crystal  symmetry  system  theory  remark  result  experimental value
AgIrS2 (silver iridium sulfide)  #166  -  PBEsol  -  E_form -0.17 eV per atom  -
Ir-Cd compound Ir2Cd3  #164  -  r2SCAN  -  atomic volume 19.3 Å3/atom  -
B2NP  P3m1  -  mBJ  -  hole eff. mass (directional harmonic avg.) 0.370 m_0  -
CsCl-type AuMg  -  +1.5% equibiaxial strain in (001)  r2SCAN  -  atomic volume 17.6 Å3/atom  unstrained AuMg (Pm-3m): volume 17.31 Å³/atom (diffraction)
Nb4RuAlC2 (niobium ruthenium aluminum carbide)  #187  -  HSE06  -  E_form -0.58 eV per atom  -
Cd1 Ge1 S4 Zn1  #82  -  LDA  -  effective mass of electrons 0.20 m_0  -
RbYRuH6 (rubidium yttrium ruthenium hydride)  #216  in the unit cell of KYRuH6  PBE0  -  calculated minimum vertical band gap 4.431 eV  -
ordered Ba0.5Sr0.5In0.5Ga0.5Al  #44  -  PBEsol  -  bulk modulus B0 35 GPa  -
Sc2Se (scandium selenide)  #139  in the unit cell of Sc2Te  PBEsol  -  density of states within about 0.2 eV of the Fermi energy 0.946 states/eV per atom  -
ordered SnSe1.25Te0.75  #156  -  r²SCAN+rVV10  doubtful  density of states within about 0.4 eV of the Fermi energy 0.453 states/eV per atom  -
Ba-Pd-Sn compound BaPd2Sn2  #12  -  optB88-vdW  -  density of states within about 0.2 eV of the Fermi energy 0.546 states/eV per atom  -
Lu2PtAl3  R-3m  -  HSE06  -  calculated VBM–CBM gap 0.00 eV  -
Ga2 Se2 Sr1 Te2  #66  -  HSE06  -  E_form -1.03 eV per atom  -
Ir-Co-Ni compound Ir2CoNi  #119  -  PBEsol  -  elastic Debye temperature θD 459.1 K  -
MgYCu2  Fm-3m  -  r2SCAN  doubtful: two programs disagree under PBEsol  EPC constant λ 0.721  -
Ti-Ag compound Ti2Ag  #139  -  HSE12s  -  lowest optical phonon frequency at Γ (imaginary shown as negative) 128.8 cm⁻¹  -
Hf2ZrMoC4 (hafnium zirconium molybdenum carbide)  #47  -  PET-OMat-S (machine-learned potential)  -  atomic volume 12.0 Å3/atom  -
Ti2PdAu  Fm-3m  on the lattice of Sc2PdAu  HSE06  -  net magnetization 0.80 μB per atom  -
BeCd3STe3  R3m  -  PET-OMat-S (machine-learned potential)  -  Hill-averaged shear modulus GH 17.30 GPa; modulus of elasticity (Hill average) 45.62 GPa; C11 64.31 GPa; C12 28.00 GPa; C13 27.67 GPa; C33 85.01 GPa  -
CsNaCdO2 (cesium sodium cadmium oxide)  #12  -  LDA  -  atomic volume 18.0 Å3/atom  -
Bi4 Cl4 O1 S1 Se2  #8  -  DD-RSH-CAM  -  calculated minimum vertical band gap 2.512 eV  -
Mo-Pt compound MoPt4  #87  -  r2SCAN  -  density of states within about 0.2 eV of the Fermi energy 0.875 states/eV per atom; orientationally averaged unscreened plasma frequency 4.055 eV; ab-plane unscreened plasma frequency 4.057 eV; unscreened plasma frequency along c 4.053 eV; ρ × λ (directional average) 12.11 10⁻¹⁶ Ω m²; ρλ figure of merit for basal-plane transport 11.95 10⁻¹⁶ Ω m²  -
Y-Ru-Ni-Zn compound Y2RuNiZn  #44  -  HSE06  -  atomic volume 19.1 Å3/atom  -
Ge1 O8 Zr3  #121  +1% equibiaxial strain in (110)  PBEsol  -  lowest optical phonon frequency at Γ (imaginary shown as negative) 124.2 cm⁻¹; average high-frequency dielectric constant 5.253; n∞ (orientational average) 2.292  -
Cu1 Ge2 O6 Sn1  #146  -  RPA@r²SCAN  -  E_form -1.43 eV per atom  -
Rb2NaTa3O9  P-3m1  -  MACE-MPA-0 (machine-learned potential)  -  E_form -2.74 eV per atom  -
La-Co-Ga compound LaCo2Ga  #166  -  r2SCAN  -  E_form -0.26 eV per atom  -
KRbTl2O2  Cm  -  r2SCAN  -  calculated minimum vertical band gap 2.037 eV  -
ordered Mg0.4Hg0.2Zn0.4Se  #160  uniaxial strain ∥ [11-20]: +3%, transverse dimensions constant  r2SCAN  without LO-TO splitting  ω_max(Γ) 314 cm⁻¹  -
W-Rh compound WRh  #51  +2.4% equibiaxial strain in (010), other strain components zero  HSE06  -  lowest optical phonon frequency at Γ (imaginary shown as negative) 19.14 cm⁻¹  -
ordered Bi2Te1.5S1.5  #31  [010]–[100] shear strain: +2.25%  PET-OMAD-S+D3(BJ) (machine-learned potential)  doubtful: it relaxed to a cell whose proportions differ from the given one's by over 8%; without LO-TO splitting  ω_max(Γ) 255 cm⁻¹  -
Bi1 In1 S6 Sb2  #8  at 8 gigapascals  PET-OMat-S+D3(BJ) (machine-learned potential)  without LO-TO splitting  ω_max(Γ) 315 cm⁻¹  -